Calculated properties

zinc-blende CuCl (F-43m)
functional: PET-OMat-S (machine-learned potential)
average volume per atom: 19.7 Å³ per atom
experiment: volume = 19.90 Å³/atom (diffraction)